Simulation summary

Calculations on SrNiSn2Ge (I4mm) with DFT-PBEsol yield a volume of 22.1 Å³ per atom.
With DFT-PBEsol, we obtain for Fe2Zn2OSe3 (C222) a volume of 18.0 Å³ per atom.
Calculations on WMoIrCo (Pmmm, no. 47) (+1.2% (001) biaxial strain) with DFT-HSE06 yield a volume of 13.9 Å³ per atom.
Calculations on Y3LuAl4 (Im-3m) with r2SCAN+SOC yield a volume of 22.9 Å³ per atom.
With DFT (LDA), we obtain for CaSnO3 (R-3) (+2% biaxial strain in the (0001) plane) a volume of 13.4 Å³ per atom. When unstrained CaSnO3 (R-3) is measured, the volume is 13.29 Å³/atom (diffraction).
With DFT-HSE06, we obtain for MgZn₂PBr₃ (Pm, no. 6) a volume of 28.0 Å³ per atom.
Calculations on Cs₂H₂SSe (Pm, no. 6) with SevenNet-l3i5 (machine-learned potential) (remark: doubtful: it relaxed to a cell whose proportions differ from the given one's by over 8%) yield a volume of 34.2 Å³ per atom.
With vdW-DF3-opt1, we obtain for BaWF₆ (Fm3̄m, no. 225) a volume of 23.5 Å³ per atom.
Calculations on Cs₂Pd₂CoS₄ (Fmmm, no. 69) with r2SCAN0 yield a volume of 26.2 Å³ per atom.
With LAK, we obtain for PtPdNi2Si2 (P4mm) (+0.8% uniaxial strain along [001]) a volume of 13.1 Å³ per atom.
Calculations on BaPtSnSi₂ (I4mm, no. 107) with HSE12s yield a volume of 22.0 Å³ per atom.
With AM05, we obtain for Ba₂LaNbO₆ (C2/m, no. 12) a volume of 16.0 Å³ per atom. In experiments on it, the volume is 15.61 Å³/atom (300 K, diffraction).